First-principles data

ZnAl2S4 in R3m
functional: HSEsol
ΔEf: -1.07 eV atom⁻¹

Sc3InN4 in Pm-3m
functional: r2SCAN
volume: 11.7 Å³/atom

Fe3Sn in Pm-3m
functional: r2SCAN
total magnetic moment per atom: 1.98 Bohr magnetons per atom
expt.: Fe3Sn (P63/mmc): saturation moment per atom 1.7 μB (single crystal, 2 K, SQUID magnetometry)

LiNiScS3 in P6322
functional: r²SCAN+rVV10
total magnetic moment per atom: 0.00 Bohr magnetons per atom